DFT results

rhombohedral BAs (#160)
functional: DD-r²SCANH with spin-orbit coupling
calculated electronic band gap: 1.83 eV
measured: BAs (cubic (zinc blende), F-43m): band gap = 1.82 eV (single crystal, 300 K, UV-visible absorption)

orthorhombic K3TeCl (#62)
functional: HSE
calculated electronic band gap: 2.80 eV

Ca2AlNbO6 (R-3)
functional: HSE
calculated electronic band gap: 5.03 eV

LaAgO2 (R-3m)
functional: HSE
calculated electronic band gap: 4.23 eV

monoclinic U2Mo3Ge4 (#14)
functional: r²SCAN
calculated electronic band gap: 0.00 eV

orthorhombic ThSi (#63)
functional: GGA-PBE
calculated electronic band gap: 0.00 eV

Sr2ScIrSb2 (P-4m2)
functional: r²SCAN+rVV10
calculated electronic band gap: 0.00 eV

rhombohedral ordered Hg0.5Zn0.5O (#166)
functional: HSE
calculated electronic band gap: 2.24 eV

trigonal Be2PoTe (#156)
functional: HSE
calculated electronic band gap: 2.55 eV

trigonal YSnSbO6 (#149)
functional: HSE
calculated electronic band gap: 4.97 eV

LaLuAl2O6 (Pmn21)
functional: DD-r²SCANH with spin-orbit coupling
calculated electronic band gap: 7.83 eV

cotunnite-type PbBr2 (#62)
functional: HSE
calculated electronic band gap: 4.06 eV
measured: band gap = 4.23 eV (from exciton spectrum)